Computed values

formula	symmetry	system	theory	remark	result	experimental value
monoclinic Ca2CuTaO6	P21/c	-	an independent-particle absorption spectrum (r2SCAN+U)	-	theoretical maximum solar cell efficiency for a film 100 nm thick 28.8 %	-
Cs2CuNbTe4	Fddd	-	r²SCAN	-	E_compound − E_competing phases -4 meV/atom	-
monoclinic SrCN2 (strontium cyanamide)	C2/m	-	r2SCANh	-	average volume per atom 16 Å³ per atom	SrCN2 (R-3m): volume = 17.12 Å³/atom (293 K, diffraction)
CoAu2AlO4	R-3m	-	HSE	-	calculated E_g (direct) 2.40 eV; calculated fundamental gap including spin–orbit effects 1.57 eV	-
Lu2CrTh3O12	Cmme	-	HSE	-	calculated E_g (direct) 3.57 eV	-
monoclinic ordered AgGaTe0.5S1.5	C2	-	AMSET without the carriers' screening of phonons (r2SCAN's bands fitted to HSE06's, with spin-orbit coupling)	-	relative contribution of polar optical phonons to hole scattering in the pure crystal at 600 K 90 %; p-type power factor anisotropy at 600 K (AMSET, best-axis peak over worst-axis value at the same doping) 1.5; AMSET best-axis power factor S²σ at optimal hole doping at 600 K 5.8 μW/(cm K²); p-type conductivity at p = 10¹⁹ cm⁻³ and 600 K (AMSET) 7 S/cm; hole mobility at p = 10¹⁹ cm⁻³ and 600 K (AMSET) 4 cm2/V·s	-
In3Se4	P-3m1	-	r2SCAN+rVV10	-	intermediate-to-maximum principal plasma frequency ratio 1; integrated solar absorptance A_sol of an optically flat surface 74 %; light transmittance τ_v of a layer of thickness 10 nm under daylight illumination 80 %; localized surface plasmon resonance quality factor −ε_1/ε_2 at 633 nm 0.00; spectral reflectance at 633 nm 19 %; difference in reflectivity between polarization directions at a wavelength of 633 nm 4 points	-
orthorhombic Co3BO6	Pnma	-	r²SCAN	-	ρ 5.54 g cm⁻³; E_compound − E_competing phases 23 meV/atom; atomisation energy per atom 5.35 eV per atom	-
orthorhombic Sc3O4	Cmmm	-	GGA-PBEsol	-	formation energy from the elements -3.4 eV per atom	-
cubic ThRu4Sb12	Im-3	-	a fit to the RPA's screening (on r2SCAN's bands)	-	inverse screening radius 1.32 Å⁻¹	-
tetragonal ordered WGe0.5Si1.5	P4mm	-	r²SCAN	-	compression modulus 222 GPa	-
LaBiTc2O10	P1	-	r2SCANh	-	calculated band gap 3.2 eV	-
orthorhombic KHgCl3	Pnma	-	HSE	-	calculated band gap 3.6 eV	-
NaCl-type lanthanum phosphide	-	-	HSE	-	calculated band gap 0.1 eV	-
orthorhombic LaSiN2H	Pca21	-	GGA-PBEsol	-	average volume per atom 12 Å³ per atom	-
hexagonal Sc2NS(20-21) surface	P63/mmc	-	r²SCAN	-	specific surface energy 1.4 J/m²	-
orthorhombic CaSnO3 (calcium stannate)	Cmcm	(130) facet	r²SCAN	-	specific surface energy 1.1 J/m²	-
CdSiP2	I-42d	bands: hse06, direction: fastest, kelvin: 600, field: 100, length: 50	ensemble Monte Carlo (on r2SCAN's valleys corrected by HSE06)	-	electron drift mobility in the field direction from Monte Carlo simulation at 600 K 220 cm2/V·s	-
Ca2CuN2	I4/mmm	double counting: following, bands: r2scan, kelvin: 600	r2SCAN+DMFT at 600 K, paramagnetic, with an assumed rate for phonons	with mostly assumed scattering	ρ_DMFT(600 K) 100 μΩ·cm; thermoelectric power calculated within DMFT at 600 K -11 μV K⁻¹	-
rhombohedral Ru4ZnSi3	R-3m	-	r²SCAN	-	formation energy from the elements -0.6 eV per atom	-
orthorhombic ZnAlON(210) surface	Pna21	-	r²SCAN	-	specific surface energy 1.6 J/m²	-
GeSbPSe	R3m	-	r2SCAN+rVV10	-	ρ 5.28 g cm⁻³; E_compound − E_competing phases 51 meV/atom; atomisation energy per atom 3.36 eV per atom; DOS(E_F) 0.10 per eV per atom	-
orthorhombic Ca3YO4	Cmmm	-	r²SCAN	-	ρ 4.13 g cm⁻³; E_compound − E_competing phases 71 meV/atom; atomisation energy per atom 5.87 eV per atom; DOS(E_F) 0.19 per eV per atom	-
trigonal ZnGa2Al3	P-3m1	-	GGA-PBEsol	-	magnetic moment 0.0 μB/atom	-
G-phase MnAl12(211) surface	-	-	r²SCAN	-	electron work function 4.2 eV	-
monoclinic ordered Hg0.4Zn0.6S	C2	-	r2SCANh	without LO-TO splitting	highest phonon wavenumber at q = 0 (without LO–TO splitting) 322 cm⁻¹	-
rhombohedral Bi2MoTe2	R-3m	-	r2SCAN+rVV10	-	compression modulus 39 GPa	-
rhombohedral CsTaW6SbO24(NO2)	R3	-	r2SCAN+U	-	shear modulus μ 64 GPa; Young's modulus 162 GPa	-
tetragonal SrLa2Nb2WO12	I41/a	-	Boltzmann equation in r2SCAN	-	off-diagonal share of the lattice thermal conductivity at 600 K from r2SCAN Boltzmann transport 44.60 %; average phonon linewidth-to-frequency ratio at 600 K from the Boltzmann transport equation with r2SCAN 5.36 %; κ_l,avg at T = 600 K (r²SCAN) 1.62 W/(m·K)	-
monoclinic Bi2HfO4Se	P21/c	-	HSE	-	calculated band gap 1.6 eV	-
orthorhombic BaNiO3 (barium nickelate)	Pnma	temperature: 300	Boltzmann equation in r2SCAN	-	average κ_L at 300 K (BTE, r2SCAN) 15.49 W/(m·K); lattice thermal conductivity along the least conductive direction at 300 K (r2SCAN) 2.97 W/(m·K); κ_L,max/κ_L,min (r2SCAN, 300 K) 13.6; mean relative phonon linewidth at 300 K (r2SCAN) 1.3 %; off-diagonal share of the lattice thermal conductivity at 300 K from r2SCAN Boltzmann transport 3.15 %	-
tetragonal CsSrBi	P4/nmm	temperature: 300, mass of: Cs, mass: 39.1	Boltzmann equation in r2SCAN, with Cs's mass set to 39.1	-	coherence fraction κ_C/(κ_P + κ_C) at 300 K from r2SCAN BTE calculations with one element's mass modified 5.40 %; r2SCAN BTE 4ph share of heat-carrying phonon scattering at T = 300 K with mass substitution on one element 14.0 %; mean free path Λ_50 at which the normalized cumulative κ_lat reaches 0.5 (r²SCAN BTE, one element's mass modified, T = 300 K) 20.7 nm; a-axis lattice thermal conductivity κ_lat at 300 K with mass substitution on one element (r2SCAN, phonon BTE) 1.13 W/(m·K); phonon thermal conductivity along the b axis at T = 300 K from r²SCAN Boltzmann transport calculations with the mass of one atomic species modified 1.13 W/(m·K); c-axis lattice thermal conductivity at 300 K from the Boltzmann transport equation in r2SCAN with the atomic mass of one element altered 0.56 W/(m·K)	-